Calculated properties

At the SOGGA level, CrSi in P21/c shows a theoretical band gap of 0.00 eV. Measurements on CrSi (P213) find a band gap of 0 eV (metallic, no gap). At the HSE06 level, MgAl2GeO6 in R3, no. 146 shows a theoretical band gap of 6.51 eV. According to PBEsol, Y3Pd3CdPb2 in Amm2, no. 38 (same cell size and shape as Y3Pd3Zn2Cd) has a theoretical band gap of 0.00 eV. At the HISS level, CsHS in P21/m, no. 11 (same cell size and shape as CsHSe) shows a theoretical band gap of 4.47 eV. At the PBEsol level, FeCo2B in Pnma, no. 62 ((100)-plane biaxial strain: +1%, cell clamped out of plane) shows a theoretical band gap of 0.00 eV. At the CAM-B3LYP level, Al4SiC4 in P63mc, no. 186 (-1% biaxial strain parallel to (0001)) shows a theoretical band gap of 5.15 eV. Experimentally, unstrained Al4SiC4 (hexagonal, P63mc) has a band gap of 2.4 eV (single crystal, UV-Vis-NIR transmittance). According to HSE06, Y3P2Bi in P-3m1, no. 164 (2 GPa) has a theoretical band gap of 0.00 eV. According to CAM-B3LYP, Na2O in R-3m has a theoretical band gap of 5.37 eV. According to PBEsol, Sc3GeN2 in P63/mmc, no. 194 has a theoretical band gap of 0.00 eV. According to r2SCAN+SOC, PuIn2 in P6/mmm (remark: not the ground state) has a theoretical band gap of 0.00 eV. According to HSE06, Cu2In2Te3S in C2, no. 5 (uniaxial ε_[001] = +2.4%, ε⊥ = 0) has a theoretical band gap of 0.97 eV. At the WC level, In2Al4N3As3 in P3m1, no. 156 shows a theoretical band gap of 0.00 eV. At the HSE06 level, Y4C3 in I-43d, no. 220 shows a theoretical band gap of 1.16 eV. At the revTPSS level, CrRh2Pb in I4/mmm, no. 139 (+2% biaxial strain parallel to (001)) shows a theoretical band gap of 0.00 eV. At the AM05 level, Ba2CaMoO6 in I4/m shows a theoretical band gap of 2.17 eV. According to PBEsol+DMFT, bixbyite-type Ni2O3 has a theoretical band gap of 0.00 eV. According to LDA, W2CrSe4Te2 in P3m1 (at 8 GPa) has a theoretical band gap of 0.54 eV. According to PBEsol+U, beta-Pu2O3 (+3.6% uniaxial strain parallel to [11-20]) has a theoretical band gap of 1.35 eV. At the HISS level, Au8Zn2Ga in C2/m shows a theoretical band gap of 0.00 eV. At the HSE06 level, TiAgZn6 in P4/mmm, no. 123 shows a theoretical band gap of 0.00 eV. According to LDA, ordered In0.875Al0.125N in Amm2, no. 38 has a theoretical band gap of 0.00 eV. According to SCAN+rVV10, HfTi2Ga4 in Immm has a theoretical band gap of 0.00 eV. According to HSE06, Zn2Pb5S5Se2 in Cm, no. 8 has a theoretical band gap of 1.39 eV. At the LDA level, In6S7 in P21/m, no. 11 shows a theoretical band gap of 0.21 eV. Experimentally, In6S7 (P21/m) has a band gap of 0.75 eV (intrinsic dark conductivity). At the HSE06@PBE level, Cd5MgS5Se in Cm, no. 8 shows a theoretical band gap of 2.13 eV. At the r2SCAN level, calcite-type MnCO3 (uniaxial ε_[0001] = +2%, ε⊥ = 0) shows a theoretical band gap of 3.52 eV. At the HSE06@PBE level, alpha-AgSbS2 in C2/c, no. 15 (-1.2% biaxial strain parallel to (100)) shows a theoretical band gap of 2.14 eV. When unstrained AgSbS2 (miargyrite, C2/c) is measured, the band gap is 1.7 eV. According to LDA, Ta2Mn4FeIr in Pm, no. 6 (remark: not the ground state) has a theoretical band gap of 0.00 eV. According to HSE06, Ti6C in P-31m, no. 162 has a theoretical band gap of 0.00 eV. At the M05 level, C6H10Cl4N4Pt in P-1 shows a theoretical band gap of 5.14 eV. At the LDA level, α-N in Pa-3 shows a theoretical band gap of 6.78 eV. As measured, N2 (Pa-3) has an optical gap of 8.5 eV (film, 6 K, VUV absorption). At the rev-vdW-DF2 level, Hf4ZrSe8Te2 in P3m1, no. 156 (8 GPa) shows a theoretical band gap of 0.00 eV.